Computed values

crystal & symmetry & system & method & result & experiment \\
\hline
MgBe2P2 & P-3m1 & (0001) surface, sites: 1 & the study of adsorption in the RPA (on RPBE's orbitals and r2SCAN+rVV10's structures) & adsorption energy of CO in the random phase approximation -0.23 eV & - \\
PbGa$_{2}$O$_{4}$ & Ama2 & - & r2SCAN & V/N 15 Å3/atom & volume 15.07 Å³/atom (diffraction) \\